DFT results

Crystal & Symmetry & Case & Theory & Remark & Atomic volume [Å3/atom] & lab value \\
\hline
zinc blende SiGe & - & - & WC & - & 21.3 & - \\
Ge & - & - & LDA & - & 21.8 & volume = 22.63 Å³/atom (diffraction) \\
Hf2GaP & Cmcm & - & PBEsol & - & 17.8 & - \\
B2PAs & I-42d & +1.6% biaxial strain in the (100) plane & r2SCAN & - & 12.9 & - \\
rhombohedral Sb$_{2}$S$_{2}$Te & R$\bar{3}$m, no. 166 & +1.5% biaxial strain in the (0001) plane & PBEsol+D3 & - & 25.6 & - \\
ferroelectric LiNbO$_{3}$ & - & - & TM & doubtful: the cell isn't fully relaxed & 10.5 & volume = 10.62 Å³/atom (293 K, diffraction) \\
Ba4Bi2O & I4/mmm & - & vdW-DF3-opt1 & - & 36.3 & - \\
rhombohedral Na$_{3}$HgF$_{6}$ & R3, no. 146 & - & r2SCAN & - & 14.3 & - \\
monoclinic Ba$_{5}$SrS$_{2}$Se$_{4}$ & C2/m, no. 12 & - & HSE06 & - & 34.3 & - \\
orthorhombic Al$_{5}$N$_{2}$As$_{3}$ & Imm2, no. 44 & - & HSE06 & - & 16.8 & - \\
cubic HfAuCu$_{4}$ & F$\bar{4}$3m, no. 216 & +1% biaxial strain in the (001) plane & r2SCAN & - & 13.8 & - \\
monoclinic In$_{8}$P$_{3}$As$_{4}$Sb & Pm, no. 6 & - & AM05 & - & 28.1 & - \\
cubic BaSrZnMoO$_{6}$ & F$\bar{4}$3m, no. 216 & - & LDA & - & 12.4 & - \\
Zr2Si2TeSe & P4mm & +2% biaxial strain in the (110) plane & PBEsol & - & 20.2 & - \\
orthorhombic H$_{2}$I$_{3}$ & Fdd2, no. 43 & - & r2SCAN+D3(BJ) & - & 29.9 & - \\
trigonal Sn$_{6}$STe$_{5}$ & P$\bar{3}$m1, no. 164 & at 4 GPa & HSE06 & - & 28.4 & - \\
InGaBSb3 & Cc & - & HSE06 & - & 26.3 & - \\
hexagonal RbBrF$_{2}$ & P6$_{3}$/mmc, no. 194 & -2% biaxial strain in the (0001) plane & AM05 & - & 27.3 & - \\
tetragonal LaLu$_{2}$In$_{3}$ & P4/mmm, no. 123 & - & PBEsol & - & 25.7 & - \\
rhombohedral Nb$_{2}$V$_{3}$Al & R$\bar{3}$m, no. 166 & - & BEEF-vdW & - & 15.4 & - \\
orthorhombic H$_{5}$NBr$_{2}$ & Imm2, no. 44 & at 2 GPa & LDA & - & 13.4 & - \\
orthorhombic Nb$_{8}$Tl & Fmmm, no. 69 & - & SevenNet-l3i5 (machine-learned potential) & - & 18.8 & - \\
rhombohedral Sc$_{2}$SnP & R$\bar{3}$m, no. 166 & - & HSE06 & - & 21.5 & - \\
Nb3In & Pm-3n & at 3 GPa & optB88-vdW & - & 18.5 & Nb3In (Pm-3n) at ambient pressure: volume = 18.64 Å³/atom (diffraction) \\
tetragonal ZrAgGa$_{5}$ & P4/mmm, no. 123 & - & LDA & - & 17.3 & - \\
CrB-type YGe & - & +0.8% biaxial strain in the (001) plane & r2SCAN & - & 23.0 & - \\
tetragonal TaFePtPd & I$\bar{4}$m2, no. 119 & +1% biaxial strain in the (001) plane & HSEsol & - & 14.7 & - \\
HfSTe & P-6m2 & - & r2SCAN+rVV10 & - & 26.1 & - \\
tetragonal IrPt$_{4}$ & I4/m, no. 87 & -2% uniaxial strain along [110] & MS-PBEl & - & 14.6 & - \\
monoclinic In$_{3}$Ga$_{3}$P$_{5}$Bi & Cm, no. 8 & - & PET-OMAD-S+D3(BJ) (machine-learned potential) & - & 23.6 & - \\
Pt2AuCu3 & P4/mmm & - & HSE06 & - & 13.9 & - \\
tetragonal Cu$_{2}$InGaS$_{4}$ & I$\bar{4}$, no. 82 & - & PET-OMAD-S+D3(BJ) (machine-learned potential) & - & 18.9 & - \\